DFT results

With SevenNet-0 (machine-learned potential), we obtain for ZrSiN2O [Cm] a volume of 14.6 Å³/atom.
With GGA-PBEsol, we obtain for ordered Al0.5Ga0.5P [Pmmn] a volume of 16.3 Å³/atom.
With MACE-MPA-0 (machine-learned potential), we obtain for ordered In0.75Ga0.25N [Cm] a volume of 14.9 Å³/atom.
Calculations on WMo [Cmme] with EAM (force field) yield a volume of 15.8 Å³/atom.
Calculations on Y2Se3 (yttrium selenide) [R-3m] with LDA yield a volume of 26.8 Å³/atom.
Calculations on NiClBr [R3m] with PBE+D3(BJ) yield a volume of 21.3 Å³/atom.
With GGA-PBE, we obtain for PtAu3Bi2Sn2 [P3m1] a volume of 24.6 Å³/atom.
With MACE-MPA-0+D3(BJ) (machine-learned potential), we obtain for monoclinic Li2ZrO3 [C2/c] a volume of 10.1 Å³/atom.
Calculations on orthorhombic perovskite NaTaO3 [Pnma] with GGA-PBE yield a volume of 12.1 Å³/atom. Measurements on it find a volume of 12.54 Å³/atom (diffraction).
With PET-OMat-S+D3(BJ) (machine-learned potential), we obtain for ordered HgTe0.5Se0.5 [P-4m2] a volume of 32.3 Å³/atom.
Calculations on Sr2ZrTiO6 (strontium zirconium titanium oxide) [Fm-3m] with r²SCAN yield a volume of 13.0 Å³/atom.
Calculations on AgPTe3 [C2/m] with PBE+D3 (remark: doubtful: it relaxed to a cell whose proportions differ from the given one's by over 8%) yield a volume of 29.6 Å³/atom.